{"formula": "Pb2ZnN2", "sg": "I4/mmm", "case": "at 5 GPa", "xc": "PBEsol", "remark": "doubtful", "unit cell dimension c [angstrom]": 11.79, "minimum first-shell distance around Pb [angstrom]": 2.296, "maximum distance from Pb to its first-shell neighbors [angstrom]": 2.296}
{"formula": "InGa2AlAs4", "sg": "No. 8", "case": "ε = +1.5% along [001], all other strain components zero", "xc": "LDA", "calculated minimum direct band gap [eV]": 0.358}
{"formula": "PbAsO3", "sg": "No. 225", "case": "2 GPa", "xc": "PBEsol", "a-axis length [angstrom]": 7.879, "mass density [g cm⁻³]": 8.967, "mean nearest-neighbour distance [angstrom]": 2.073, "minimum first-shell distance around Pb [angstrom]": 2.787, "maximum distance from Pb to its first-shell neighbors [angstrom]": 2.787, "ΔV/V_0 [%]": -1.181}
{"formula": "MgSc2C2", "sg": "No. 187", "case": "+0.5% biaxial strain parallel to (0001)", "xc": "MACE-MPA-0 (machine-learned potential)", "atomic volume [A^3/atom]": 15.2}
{"formula": "LiCdN", "sg": "No. 14", "xc": "PBEsol", "atomic volume [A^3/atom]": 13.4}
{"formula": "FeSeS", "sg": "No. 31", "case": "-2.4% biaxial strain parallel to (100)", "xc": "PBEsol", "calculated minimum direct band gap [eV]": 1.163}
{"formula": "TiWO5", "sg": "No. 31", "case": "5 GPa", "xc": "r2SCAN", "maximum distance from Ti to its first-shell neighbors [angstrom]": 1.692, "ΔV/V_0 [%]": -3.072}
{"formula": "Ni", "sg": "Fm-3m", "xc": "LDA", "magnetic moment [μB/atom]": 0.64, "observed": "saturation moment per atom 0.606 μB (fcc, 0 K)"}
{"formula": "low cristobalite (SiO2)", "xc": "PBEsol", "atomic volume [A^3/atom]": 12.7, "observed": "volume 14.27 Å³/atom (diffraction)"}
{"formula": "Ni4AgCuSn2", "sg": "No. 166", "case": "uniaxial strain ∥ [0001]: +0.75%", "xc": "PET-OMat-S (machine-learned potential)", "total energy per atom referenced to zero strain [meV/atom]": 0.424, "stress along the uniaxial loading direction (positive for tension) [GPa]": 1.277}
{"formula": "GaTe", "case": "two-dimensional crystal", "xc": "PBE", "valence band maximum below the vacuum level [eV]": 5.30}
{"formula": "alpha-quartz GeO2", "sg": "No. 154", "case": "biaxially strained by +3% in the (0001) plane, cell otherwise fixed", "xc": "revPBE", "CBM effective mass [mₑ]": 0.44}